Calculations on a Mn dopant on a Li site (Mn_Li) in rhombohedral LiH in R-3m (-2.4% biaxial strain in the (111) plane, 1/16 doping) with PBE0 (remark: doubtful) yield a calculated largest Eg near the Fermi energy of 2.901 eV.
With LAK, we obtain for neutral interstitial Al (Al_i) in trigonal Ga2AlP2As in P3m1 (24-site supercell) a calculated largest Eg near the Fermi energy of 0.928 eV and a calculated energy gap between occupied and unoccupied states of 0.000 eV.
Calculations on cubic Li4Zn4AsP3 in P-43m with r²SCAN+rVV10 yield a calculated largest Eg near the Fermi energy of 1.272 eV and a calculated energy gap between occupied and unoccupied states of 1.272 eV.
Calculations on MoSeTe in P-6m2 with HSE06@PBE yield a calculated largest Eg near the Fermi energy of 0.952 eV and a calculated energy gap between occupied and unoccupied states of 0.952 eV.
Calculations on a neutral O interstitial in alpha-Al2O3 in R-3c (40-atom cell) with PBE0@PBE yield a calculated largest Eg near the Fermi energy of 8.017 eV and a calculated energy gap between occupied and unoccupied states of 8.017 eV. In experiments on undoped Al2O3 (α, R-3c), the band gap is 8.7 eV (single crystal).
With PBE, we obtain for orthorhombic Pb2HfTiO6 in Pmm2 a calculated largest Eg near the Fermi energy of 2.336 eV and a calculated energy gap between occupied and unoccupied states of 2.336 eV.
With PBE, we obtain for monoclinic GeSi2 in C2/m a calculated largest Eg near the Fermi energy of 0.381 eV and a calculated energy gap between occupied and unoccupied states of 0.381 eV.
With HSE06@PBE, we obtain for a neutral vacancy on the Se sublattice (V_Se) (next to 2 Mg and 2 Zn) in monoclinic MgZn4Se3Te2 in Cm (30-site supercell) a calculated largest Eg near the Fermi energy of 2.172 eV and a calculated energy gap between occupied and unoccupied states of 2.172 eV.
With PBE0, we obtain for Ti2Si3C5 in P3m1 a calculated largest Eg near the Fermi energy of 2.651 eV and a calculated energy gap between occupied and unoccupied states of 2.651 eV.
Calculations on a neutral Zn-on-Sn antisite in spinel Zn2SnO4 in Fd-3m (28-atom cell) with PBE (remark: doubtful) yield a calculated largest Eg near the Fermi energy of 0.713 eV.
With HSE06@PBE, we obtain for neutral interstitial Cd (Cd_i) in monoclinic Cd4SSe2Te in Pm ((001) biaxial strain ε = -1% (indexed on the ordered crystal's axes), 32 atoms per cell) a calculated largest Eg near the Fermi energy of 0.557 eV and a calculated energy gap between occupied and unoccupied states of 0.557 eV.
With HSE06@PBE, we obtain for neutral interstitial Si (Si_i) in monoclinic HfSi3O8 in C2 (24-site supercell) (remark: doubtful) a calculated largest Eg near the Fermi energy of 3.330 eV.
With HSE03, we obtain for a neutral vacancy on the O sublattice (V_O) in a sheet of LiOH (24-site supercell) a calculated largest Eg near the Fermi energy of 4.083 eV and a calculated energy gap between occupied and unoccupied states of 4.083 eV.
With optB88-vdW, we obtain for a Cl dopant on a S site (Cl_S) (next to 2 Al and 1 Ga) in triclinic Ga2Al2Se3S3 in P1 (11.1% Cl doping) a calculated largest Eg near the Fermi energy of 0.799 eV and a calculated energy gap between occupied and unoccupied states of 0.000 eV.
With PBE0, we obtain for AuBr in P42/ncm (under +1.2% of biaxial strain in the (001) plane) a calculated largest Eg near the Fermi energy of 3.365 eV and a calculated energy gap between occupied and unoccupied states of 3.365 eV.
With AM05, we obtain for a Ge dopant on a Ga site (Ge_Ga) (site 4 of 4) in trigonal InGa2N3 in P3m1 (8.33% Ge doping) a calculated largest Eg near the Fermi energy of 0.280 eV and a calculated energy gap between occupied and unoccupied states of 0.000 eV.
With LDA, we obtain for CuPt-ordered InAlP2 a calculated largest Eg near the Fermi energy of 1.237 eV and a calculated energy gap between occupied and unoccupied states of 1.237 eV. Measurements on Al0.5In0.5P (alloy, F-43m) find a smallest direct gap of 2.69 eV (film, 5 K).
With PBE0@PBE, we obtain for a neutral vacancy on the Te sublattice (V_Te) (next to 3 Cd and 1 Zn) in rhombohedral ZnCdTe2 in R3m (28-site supercell) a calculated largest Eg near the Fermi energy of 2.513 eV and a calculated energy gap between occupied and unoccupied states of 2.513 eV.
Calculations on monoclinic La4S3Te3 in Cm with r²SCAN0+D4 yield a calculated largest Eg near the Fermi energy of 2.157 eV and a calculated energy gap between occupied and unoccupied states of 2.157 eV.
With HSE06, we obtain for a Na dopant on a Pb site (Na_Pb) in cubic PbF2 (1-in-8 replacement) a calculated largest Eg near the Fermi energy of 5.686 eV and a calculated energy gap between occupied and unoccupied states of 0.000 eV. As measured, undoped PbF2 (cubic, Fm-3m) has a band gap of 5.0 eV.
With HSE06+D3(BJ)-ATM, we obtain for a C dopant on a N site (C_N) (site 2 of 6) in monoclinic Ga4ScAlN6 in Cm (1-in-18 replacement) (remark: doubtful) a calculated largest Eg near the Fermi energy of 2.083 eV.
With r²SCAN, we obtain for Al substituting for Zn in spinel ZnGa2O4 in Fd-3m (1 in 4) a calculated largest Eg near the Fermi energy of 3.077 eV and a calculated energy gap between occupied and unoccupied states of 0.000 eV.
With TPSS, we obtain for orthorhombic MgSiN2 in Pna21 a calculated largest Eg near the Fermi energy of 3.995 eV and a calculated energy gap between occupied and unoccupied states of 3.995 eV. Measurements on it find a band gap of 5.6 eV (X-ray emission and absorption).
Calculations on rhombohedral In2AlGaS6 in R3 with PBE yield a calculated largest Eg near the Fermi energy of 0.704 eV and a calculated energy gap between occupied and unoccupied states of 0.704 eV.
Calculations on a neutral Li interstitial (Li_i) in tetragonal BaPbTi2O6 in I4mm (30-site supercell) with rev-vdW-DF2 (remark: doubtful) yield a calculated largest Eg near the Fermi energy of 1.982 eV.
With LDA, we obtain for a C dopant on a N site (C_N) (site 4 of 6) in monoclinic Sc3Ga2AlN6 in Cm (1-in-18 replacement) a calculated largest Eg near the Fermi energy of 1.620 eV and a calculated energy gap between occupied and unoccupied states of 0.000 eV.
With PBE+D3, we obtain for Sb substituting for Ge in Ge3Si3N8 in R3 (1 in 6) a calculated largest Eg near the Fermi energy of 1.455 eV and a calculated energy gap between occupied and unoccupied states of 0.000 eV.
Calculations on an In dopant on an Al site (In_Al) in tetragonal Sc3AlN4 in I4/mmm (1-in-4 replacement) with PBEsol yield a calculated largest Eg near the Fermi energy of 0.360 eV and a calculated energy gap between occupied and unoccupied states of 0.360 eV.
With HSE06, we obtain for an As dopant on an O site (As_O) in a sheet of MgTiO3 (1-in-18 replacement) a calculated largest Eg near the Fermi energy of 2.103 eV, a calculated energy gap between occupied and unoccupied states of 2.103 eV, a net spin magnetisation per cell of 1 μB and a max. atomic spin moment ms of 0.387 μB.
With LDA, we obtain for orthorhombic In2GaN3 in Imm2 a calculated largest Eg near the Fermi energy of 0.214 eV and a calculated energy gap between occupied and unoccupied states of 0.177 eV.
Calculations on monoclinic Ba2ZnO3 in C2/c with HSE06@PBE yield a calculated largest Eg near the Fermi energy of 4.561 eV and a calculated energy gap between occupied and unoccupied states of 4.561 eV.
With rVV10, we obtain for a Sb dopant on a Ge site (Sb_Ge) in rhombohedral GeBi2Te4 in R3m (1-in-4 replacement) a calculated largest Eg near the Fermi energy of 0.265 eV and a calculated energy gap between occupied and unoccupied states of 0.000 eV. In experiments on undoped GeBi2Te4 (R-3m), the band gap is 0.18 eV.